In the lab, undoped CdTe (cubic, F-43m) shows a band gap of 1.45 eV. GGA-PBEsol gives a V_{Cd}^{×} center in tetragonal cadmium telluride [I-4m2] (32-atom supercell at +0.75% (001) epitaxial strain) a calculated largest energy gap near the Fermi level of 0.706 eV and a calculated energy gap between occupied and unoccupied states of 0.000 eV.

rev-vdW-DF2 gives vanadium incorporated on the titanium sublattice in tetragonal HfTiC2 [P4/mmm] (1 of 8 replaced) (remark: doubtful: it includes the strain energy of another functional's geometry) a ΔE_sub of 1.19 eV.

r²SCAN gives a V_{Cd}^{×} center (site 1 of 2) in monoclinic MgCd2Zn3O6 [Cm] (36 atoms/cell) an avg. 1NN radial relaxation around the defect (+ outward, − inward) of 0.048 Å and a maximum host-atom displacement of 0.168 Å.

SevenNet-l3i5+D3(BJ) (machine-learned potential) predicts that the zinc-blende aluminum phosphide(110) surface [F-43m] (thickness t = 7.8 Å) has a surface formation energy of 1.16 J m⁻².

MACE-MPA-0 (machine-learned potential) predicts that a V_{N}^{×} center (site 2 of 3) in rhombohedral HfTi4N5 [R-3m] (40-atom supercell, referenced to the pure elements) has a formation energy of 3.02 eV.

HSE06 predicts that a free-standing 2D crystal of indium(I) iodide has an electron affinity χ of 2.49 eV.

LDA gives a sheet of Pb2SnO3 [P21/m] (2 layers) an IP of 4.01 eV.

When SrGaSiH (P3m1) is measured, the volume is 19.00 Å³/atom (diffraction). GGA-PBEsol predicts that trigonal SrGaSiH [P3m1] has an atomic volume of 18.1 A^3/atom.

r²SCAN gives the orthorhombic Ta2NbGe6(001) surface [C222] (thickness t = 13.6 Å) (remark: doubtful: it includes the strain energy of another functional's geometry) a surface formation energy of 1.89 J m⁻².

LDA predicts that a V_{Mg}^{×} center (site 3 of 3) in orthorhombic Mg5ZnS6 [Cmmm] (24 atoms/cell) (remark: doubtful) has a cell spin magnetic moment of 0.015 μB.

Experimentally, LiInO2 (tetragonal, I41/amd) has a band gap of 4.0 eV (powder, UV-vis diffuse reflectance). PBE0@PBE gives rhombohedral lithium indium oxide [R-3m] a calculated band-gap energy of 4.60 eV.

GGA-PBEsol gives a V_{Cd}^{×} center in L12 Pt3Cd (32 atoms/cell) an electronic density of states near the Fermi level (within about 0.4 eV) of 0.820 states/eV per atom.

GGA-PBEsol gives trigonal Mg3ZnSiGeO8 [P3m1] (remark: doubtful) a mean Ge–neighbor distance (4 nearest neighbors) of 1.776 Å.

HSE06@PBE gives trigonal PtOS [P3m1] a calculated band-gap energy of 1.33 eV.

GGA-PBE gives a neutral Ta-on-Hf antisite in HfTa2C3 [I4/mmm] (30-atom cell) an electronic density of states near the Fermi level (within about 0.4 eV) of 0.294 states/eV per atom.

r²SCAN gives trigonal Cu3In2GaS3Se3 [P31m] an electronic density of states near the Fermi level (within about 0.4 eV) of 0.182 states/eV per atom.

GGA-PBE predicts that TaNb5N10 [Cm] (remark: doubtful: it includes the strain energy of another functional's geometry) has an excess enthalpy over a mechanical mixture of Cmcm Ta3N5 and Cmcm Nb3N5 of 0.705 meV/atom.

GGA-PBE predicts that the trigonal Si2GeSn(11-20) surface [P3m1] (H-passivated thin film, t = 4.1 Å) has an electron affinity χ of 2.74 eV.

GGA-PBEsol gives a sheet of Ge2Sb4SeSTe6 a calculated band-gap energy of 0.28 eV.

r²SCAN gives an Al_{In}^{×} center in trigonal InAlN2 [P3m1] (36-atom supercell, referenced to the pure elements) a formation energy of -3.43 eV.

HSE06@PBE gives the monoclinic Sr2CN2Cl2(100) surface [C2/m] (thickness t = 9.5 Å) an IP of 5.47 eV.

LDA gives a C_{i}^{×} center in cubic palladium [Fm-3m] (27 atoms/cell) (remark: doubtful) an electronic density of states near the Fermi level (within about 0.4 eV) of 1.293 states/eV per atom.

In experiments on LaCu2 (P6/mmm), the volume is 20.81 Å³/atom (diffraction). GGA-PBEsol gives LaCu2 [P6/mmm] an atomic volume of 19.9 A^3/atom.

r²SCAN predicts that a Si_{i}^{×} center in monoclinic GeSi5N8 [Pm] (28-atom supercell, referenced to the pure elements) (remark: doubtful: it includes the strain energy of another functional's geometry) has a formation energy of 3.48 eV.